First-principles data

hexagonal TaMoN2 (P-6, No. 174); r2SCAN+SOC; cell volume per atom: 11.1 A^3/atom
rutile VO2; BEEF-vdW; near-Fermi-level density of states (DOS, window half-width ≈ 0.2 eV): 0.536 states/eV per atom; spin polarization near the Fermi level: 99.55 %; largest local spin magnetic moment μ_spin: 1.074 μB
hexagonal YPt3B2 (P6/mmm, No. 191); AM05; computed bandgap: 0.00 eV
orthorhombic ordered In0.2Ga0.8N (Imm2, No. 44); LDA; computed min. direct gap: 1.028 eV [experiment: In0.2Ga0.8N (alloy, P63mc): band gap = 2.58 eV (film, 51 nm, band-edge photoluminescence peak)]
trigonal Mg3CdZn4Se8 (P3m1, No. 156); PET-OMAD-S (machine-learned potential) (remark: without LO-TO splitting); maximum zone-center phonon frequency (no LO-TO splitting): 323 cm^-1
As2Sb2S3Se3 (R3m); PET-OMAD-S+D3(BJ) (machine-learned potential); second-order elastic constant C44: 38.50 GPa; polycrystalline Poisson's ratio ν (Hill average): 0.279
PbBi2O4 (R-3m); rVV10; compression modulus: 67 GPa
BiRhI6 (C2), -2.25% uniaxial strain along [100]; rVV10; lowest optical-branch frequency at the BZ center (negative for an imaginary mode): 21.57 cm^-1
orthorhombic V4WRu (Cmmm, No. 65), (001) biaxial strain, ε = -2%; PBEsol; cell volume per atom: 13.0 A^3/atom
orthorhombic Zr5Ru (Cmmm, No. 65); r2SCAN+SOC; near-Fermi-level density of states (DOS, window half-width ≈ 0.2 eV): 0.977 states/eV per atom
tetragonal FeNi3Al4 (P4/mmm, No. 123), (100) plane strained biaxially by +2.4%, remaining dimensions unchanged; PET-OMAD-S (machine-learned potential); lowest optical-branch frequency at the BZ center (negative for an imaginary mode): 110.8 cm^-1
LaRh2B2O (I4/mmm); r²SCAN; cell volume per atom: 12.7 A^3/atom
Sn6SiO8 (F-43m); r2SCAN+rVV10; cell volume per atom: 18.1 A^3/atom [experiment: Sn6SiO8 (P63mc): volume = 18.77 Å³/atom (diffraction)]
triclinic In5GaAl2O12 (P1, No. 1), (100) biaxial strain, ε = +2%; DD-r2SCANH; computed min. direct gap: 4.580 eV
monoclinic In3Al3As2N3Sb (Cm, No. 8); PET-OMAD-S (machine-learned potential); Debye characteristic temperature from elastic data: 317.9 K
Y2ZnAl (Fm-3m); r²SCAN; cell volume per atom: 23.2 A^3/atom